First-principles data

Compound, Space group, System, experimental value, Theory, Longitudinal speed of sound in a polycrystal [km/s], Transverse speed of sound in a polycrystal [km/s], Elastic Debye temperature [K]
K4HCl3, Pm-3m, -, -, DFT (PBEsol), 4.123, 2.330, 251.3
cubic HfNiGe, No. 216, -, -, PET-OMat-S (machine-learned potential), 4.970, 2.864, 370.8
half-Heusler ZrCoAs, -, -, -, PET-OMat-S (machine-learned potential), 5.698, 3.329, 431.2
cubic CaPb3, No. 221, -, -, DFT (PBEsol), 2.687, 1.407, 152.9
tetragonal La2PSe, No. 123, -, -, DFT (PBEsol), 4.817, 2.723, 300.9
cubic La3YN, No. 221, -, -, MACE-MPA-0 (machine-learned potential), 3.772, 2.156, 233.2
L12 Pd3Sn, Pm-3m, -, -, PET-OMAD-S (machine-learned potential), 4.678, 2.340, 312.3
rhombohedral ordered In0.5Al0.5N, No. 166, +1.12% [1-100]/[0001] shear strain, -, DFT (PBEsol), 7.626, 4.457, 674.1
cubic LiF, No. 225, external pressure of 10 GPa, "LiF (Fm-3m) at ambient pressure: transverse speed of sound 4.31 km/s, Debye temperature 730 K; LiF (rock salt, Fm-3m) at ambient pressure: longitudinal speed of sound 7.15 km/s (polycrystal)", PET-OMAD-S (machine-learned potential), 8.423, 5.002, 854.8
ScInN2, P-4m2, -1% biaxial strain in the (001) plane, -, DFT (PBEsol), 6.174, 2.840, 389.2
full-Heusler LuPd2Sn, -, -, "Debye temperature 246 K (cubic L21 Heusler, ceramic, calorimetric, relaxation calorimetry)", PET-OMAD-S (machine-learned potential), 3.738, 1.640, 209.8
HfZrN2, P4/mmm, -, -, DFT (PBEsol), 6.834, 3.919, 573.0
cubic Sc3InC, No. 221, at the lattice parameters of Ti3InC, -, DFT-LDA, 8.341, 4.810, 653.6
orthorhombic GaAlPSb, No. 25, under uniaxial strain of -1.2% in the [010] direction, -, DFT (PBEsol), 5.240, 2.950, 338.2
Al4Sb3P, P-43m, -, -, DFT (PBEsol), 5.136, 2.862, 316.8
L12 TiIr3, -, -, -, PET-OMAD-S (machine-learned potential), 5.404, 3.145, 430.4